Calculated properties

According to strained cells' levels (r2SCAN, without spin-orbit coupling), Ag5YBa2S6 (No. 12) has a conduction-band deformation potential of 0.8 eV.
At the r2SCAN level, Sn3Nb2Zr3 (No. 193) shows a Young modulus of 86 GPa.
According to r2SCAN, Ti9N8 (No. 162) (spin-orbit: if heavy) has a r2SCAN logarithmically averaged phonon energy ħω_log, with the spin-orbit coupling correction if any of 38.3 meV, an intrinsic London penetration depth from r²SCAN, with any correction for spin-orbit coupling of 68 nm, a ξ_clean (r²SCAN, incl. spin-orbit coupling correction, if any) of 82 nm, a r2SCAN Fermi-surface spread of the superconducting gap Δk, including any spin-orbit correction of 37 % and a λ⟨ω²⟩ (r2SCAN, with any SOC correction) of 1123 meV².
At the HSE06 level, LuGdO3 (No. 148) shows an atomic volume of 14 Å³/atom.
At the r2SCAN level, Hf4N3Se2 (R-3m) shows an atomic volume of 15 Å³/atom.
At the r2SCAN level, Al12Fe7WSi10 (No. 146) shows a crystallographic density Dx of 4.79 g/cc, an energy above the convex hull of competing phases of 249 meV/atom, a cohesive energy (E_coh) of 4.35 eV per atom and a DOS at the Fermi level of 0.12 per eV per atom.
According to r2SCAN with the gap of HSE06, with independent particles, cubic SrTiO3 (Pm-3m) has a 248 nm k value of the film of 0.80 and a film n at 248 nm of 2.85.
At the r2SCAN level, Ca2InO4H3 (No. 11) shows a ΔEf of -1.9 eV per atom.
At the r2SCAN, harmonic level, FeSi-type OsSi (No. 198) shows a lowest zone-center optical phonon frequency from r2SCAN (imaginary modes shown as negative) of 125 cm-1, a highest Γ-point phonon frequency without LO-TO splitting (r2SCAN) of 478 cm-1, a lowest cell-doubling phonon frequency (r2SCAN, negative if imaginary) of 79 cm-1, a r2SCAN most negative phonon frequency (0 if no imaginary modes) of 0 cm-1, a maximum phonon frequency (r2SCAN) of 518 cm-1 and a r²SCAN mean phonon frequency of 259 cm-1.
At the a switching path (energies and Berry phases in r2SCAN) level, ZnCdO2 (No. 26) shows an intrinsic coercive field of 9.8 MV/cm.
At the PBEsol level, Ir2B (No. 194) shows a calculated band-gap energy of 0.0 eV.
At the r2SCAN level, AlRuFeNb (No. 129) shows an incompressibility of 236 GPa.
According to r2SCAN+rVV10, Al2Sr5Sb6 (No. 55) has a net magnetization of 0.0 μ_B/atom.
At the r2SCAN+rVV10, harmonic level, Cd2HgTe2Se (No. 36) shows a lowest cell-doubling phonon frequency (r2SCAN, negative if imaginary) of 19 cm-1, a highest Γ-point phonon frequency without LO-TO splitting (r2SCAN) of 185 cm-1, a lowest zone-center optical phonon frequency from r2SCAN (imaginary modes shown as negative) of 20 cm-1, a r²SCAN mean phonon frequency of 101 cm-1, a phonon zero-point energy computed with the r2SCAN functional of 18.9 meV/atom and an edge wavenumber ratio ν_high/ν_low for the first gap in the r2SCAN lattice vibration spectrum (1 in the absence of a gap) of 1.15.
At the r2SCAN level, a (211) slab of TcHf2B2 (No. 127) shows an E_vac − EF of 4.0 eV.
According to Boltzmann equation in PET-MAD, on a structure that the potential relaxed and DFT didn't, Ga2LuLaBa4O10 (No. 2) (temperature: 300) has a relative coherence contribution to the lattice thermal conductivity at 300 K (BTE, machine-learned potential) of 37.74 %, a relative contribution of four-phonon processes to the scattering of heat-carrying modes at 300 K, from the Boltzmann transport equation with a machine-learned potential of 9.3 %, a Λ50 at 300 K (phonon BTE, MLIP) of 10.1 nm, a phonon thermal conductivity along a at 300 K from the BTE with MLIP force constants of 1.28 W/m-K, a κph,b (300 K, MLIP + BTE) of 1.20 W/m-K and a κL along c at 300 K (MLIP-BTE) of 1.26 W/m-K.
At the r2SCAN+rVV10 level, Al5Nb3O12 (P63/mmc) shows a net magnetization of 0.0 μ_B/atom.
According to r2SCAN+U, a (010) slab of Nb2MnMg2O8 (No. 15) has an E_vac − E_VBM of 5.8 eV.
At the HSE06 level, Na8N6O20 (No. 148) shows a calculated minimum direct energy gap of 3.35 eV.
According to r2SCAN, Hg2SiP2S (No. 119) has an atomic volume of 23 Å³/atom.
At the PBEsol level, WC-type VN (P-6m2) shows a smallest principal value of the phonon-limited resistivity tensor at 300 K of 18.56 μΩ cm, a ratio of the resistivity along the least conductive direction to that along the most conductive of 1.05, a phonon-limited electrical resistivity at 77 K from the Ziman formula of 0.54 μΩ cm, a temperature coefficient of resistivity (TCR) due to electron-phonon scattering at 300 K of 0.580 % per K, a Drude relaxation time at 300 K of 82.8 fs and a PBEsol plasma energy of 1.77 eV. Measurements on VN (Fm-3m) find a plasma energy of 8.04 eV (film, 295 K, Drude-Lorentz fit to published optical spectra).
According to r2SCAN+rVV10, monoclinic SiAs has a crystallographic density Dx of 3.74 g/cc, an energy above the convex hull of competing phases of -35 meV/atom and a cohesive energy (E_coh) of 4.05 eV per atom. Experiment gives it a density of 3.76 g/cm³.
At the r2SCAN with the coupling to phonons level, ZrScN2 (No. 123) shows an electronic heat capacity coefficient γel (r2SCAN functional) of 2.95 mJ/(mol K²).
According to HSE06, In2TeSe (No. 160) has a calculated band-gap energy of 0.8 eV.
According to r2SCAN+rVV10, β-BiI (C2/m) (temperature: 300) has a r2SCAN BTE lattice thermal conductivity along c at 300 K of 0.39 W/m-K.
At the r2SCAN level, TaMg2LaN4 (No. 152) shows a rigidity modulus of 61 GPa and a Young modulus of 154 GPa.
According to phonons at Γ and the response to a field (r2SCAN+rVV10), PbBi2Te4 (R-3m) (temperature: 600, bands: hse06, carriers: holes, doping: 19) has a static permittivity entered in the AMSET transport calculation of 87.9 and an effective polar-optical-phonon (POP) energy of 15 meV.
According to HSE06, Cu6V2SeS7 (R3m) has a calculated electronic band gap Eg with SOC included of 1.94 eV.
According to r2SCAN+rVV10, TlAgBi2SnSe2S3 (R3m) has a ΔEf of -0.4 eV per atom.
At the r2SCAN+U level, Fe2PbO4 (No. 62) shows a crystallographic density Dx of 7.79 g/cc and an energy above the convex hull of competing phases of 104 meV/atom.
According to r2SCAN, BeRh2Ru2Si2 (No. 62) has a pressure coefficient of the highest zone-center phonon frequency of 3.80 cm⁻¹ per GPa, a mode Grüneisen parameter of the highest-frequency zone-center phonon of 2.11, a pressure-induced shift rate of the highest-frequency Raman peak of 3.70 cm⁻¹ per GPa, a min. mode Gruneisen parameter at Γ (wavenumbers over 50 cm⁻¹) of 1.00, a bulk modulus K under hydrostatic loading of 244 GPa and a highest zone-centre vibrational wavenumber excluding the longitudinal-optical (LO) shift of 441 cm-1.
At the r2SCAN+U level, V2ThMgO8 (No. 7) shows a crystallographic density Dx of 4.96 g/cc.